Computed values

| compound | symmetry | experiment | method | calculated minimum direct energy gap [eV] |
|---|---|---|---|---|
| zinc tantalate | #12 | ZnTa2O6 (Pbcn): band gap 4.36 eV | PBE0@PBE | 6.723 |
| sodium silicide | #15 | - | GGA-PBE | 1.264 |
| ε-iron monosilicide | #198 | smallest direct gap 0.07 eV (cubic FeSi (B20), single crystal, 7 K, spectroscopic ellipsometry) | GGA-PBE | 0.170 |
| ScAlO3 | Cc | - | BLYP | 4.144 |